PbAl2SnO6 in #146 | r²SCAN | average volume per atom 11 Å^3/atom
ScInGaAlO6 in #146 | PW91 (remark: doubtful: it includes the strain energy of another functional's geometry) | alloy formation enthalpy from the R3 parent compounds In2GaAlO6 and Sc2GaAlO6 2.808 meV atom⁻¹
Ta2WSi6(001) in #21, 13.1 Å film | GGA-PBEsol | near-Fermi-level density of states (DOS, window half-width ≈ 0.2 eV) 0.599 states/eV per atom
Pt3SSe5 in #8, 2D form, 2 layers | PBE+D3(BJ) | cleavage energy 0.7 J m-2
fluorite-type nickel disilicide(111), 15.5 Å film | LDA | E_vac − E_F 4.8 eV [lab value: NiSi2 (Fm-3m): work function = 5.03 eV]
Li5Sn2 in R-3m | MACE-MPA-0 (machine-learned potential) | average volume per atom 18 Å^3/atom [lab value: volume = 18.37 Å³/atom (diffraction)]
PbI2, Tl substituting for Pb in a sheet, 1 in 12 | GGA-PBEsol | EA 5.7 eV
NaI in I4/mmm, Hg substituting for Na, under -1.2% of biaxial strain in the (001) plane, 1 in 16 | GGA-PBEsol | lattice parameter a 4.466 Å | unit-cell parameter c 6.450 Å | ⟨d⟩ from the doped site to its 6 NNs 3.215 Å | change in average atomic volume 0.209 %
TaTiNb2O8 in Pmmm | GGA-PBEsol (remark: doubtful: the cell and its end members may not have kept one structure) | alloy formation enthalpy from the Pmmm parent compounds TaNb3O8 and TaTi3O8 1.143 meV atom⁻¹
MoCoSi in #62 | GGA-PBE | average volume per atom 13 Å^3/atom
CaH2O2, sheet | GGA-PBE | lattice parameter a 3.630 Å | thickness t measured between outermost atomic centres 4.217 Å
α-molybdenum(VI) oxide, 2D form, 1 layer | rev-vdW-DF2 | mean nearest-neighbour (NN) spacing 1.769 Å | thickness t measured between outermost atomic centres 6.321 Å | lattice parameter a 3.689 Å | lattice parameter b 3.876 Å